Computed values

According to GGA-PBE, In2O3 [Fdd2] has a bulk modulus of 119 GPa. When In2O3 (Ia-3) is measured, the bulk modulus is 184 GPa (powder, synchrotron XRD in diamond anvil cell at room temperature). According to PET-OMat-S (machine-learned potential), Ge2PdSrZn [I-4m2, no. 119] has a bulk modulus of 65 GPa. At the EAM (force field) level, Mo2Ta3 [Fmmm, no. 69] shows a bulk modulus of 218 GPa. At the PET-OMat-S (machine-learned potential) level, C2NbV [P-6, no. 174] shows a bulk modulus of 234 GPa. According to CHGNet 0.3.0 (machine-learned potential), rock-salt HfN [Fm-3m] has a bulk modulus of 248 GPa. Experimentally, it has a bulk modulus of 306 GPa (rock salt). At the rigid-ion Morse (force field) level, rock-salt strontium oxide [Fm-3m, no. 225] shows a bulk modulus of 76 GPa. As measured, it has a bulk modulus of 91.3 GPa (powder). At the GGA-PBE level, SiSe2 [I-42d] shows a bulk modulus of 19 GPa. According to PET-OMAD-S (machine-learned potential), ordered Cs0.5K0.5Cl [R-3m, no. 166] (at p = 2 GPa) has a bulk modulus of 25 GPa. At the SevenNet-0 (machine-learned potential) level, AgCl2Li [Pmn21, no. 31] shows a bulk modulus of 25 GPa. According to GGA-PBE, Co2FeMg [Fm-3m, no. 225] has a bulk modulus of 139 GPa. According to DFT-LDA, ordered GaTe0.5Se0.5 [R3m, no. 160] has a bulk modulus of 33 GPa. At the AM05 level, scandium (Sc) [Fm-3m, no. 225] shows a bulk modulus of 55 GPa. Experimentally, Sc (P63/mmc) has a bulk modulus of 56.6 GPa (CRC Handbook value). According to WC, zinc-blende cadmium oxide has a bulk modulus of 109 GPa. As measured, CdO (Fm-3m) has a bulk modulus of 147 GPa (powder, high-pressure X-ray diffraction). According to SevenNet-0 (machine-learned potential), HfTaCrN3 [Imm2] has a bulk modulus of 272 GPa. At the PET-OMAD-S (machine-learned potential) level, Mo4NbTi [P2/m, no. 10] shows a bulk modulus of 213 GPa. At the GGA-PBEsol level, titanium dioxide (TiO2) [Fm-3m, no. 225] (in the HfO2 lattice) shows a bulk modulus of 126 GPa. Measurements on unstrained TiO2 (P42/mnm) find a bulk modulus of 213 GPa (Hill average of measured elastic constants). According to optB88-vdW, PbSSeSn [R3m, no. 160] has a bulk modulus of 36 GPa. According to revPBE+D3, chalcopyrite magnesium silicon nitride has a bulk modulus of 175 GPa. When MgSiN2 (Pna21) is measured, the bulk modulus is 184 GPa (powder). According to PET-OMat-S (machine-learned potential), AgCd3CoPt3 [P4mm, no. 99] has a bulk modulus of 112 GPa. According to PET-OMAD-S+D3(BJ) (machine-learned potential), SSe5Sn3 [R3, no. 146] has a bulk modulus of 46 GPa. According to SevenNet-l3i5+D3(BJ) (machine-learned potential), ZnSn3O4 [I4mm] (remark: doubtful: the cell is unstable against strain in DFT) has a bulk modulus of 34 GPa. At the MACE-MPA-0 (machine-learned potential) level, Au3Pd5Sn8 [Pm, no. 6] shows a bulk modulus of 84 GPa. At the SevenNet-l3i5 (machine-learned potential) level, wurtzite indium arsenide shows a bulk modulus of 50 GPa. Experimentally, InAs (zincblende, F-43m) has a bulk modulus of 60 GPa. At the GGA-PBEsol level, HfO8Si2Sn [Pmmm, no. 47] shows a bulk modulus of 234 GPa.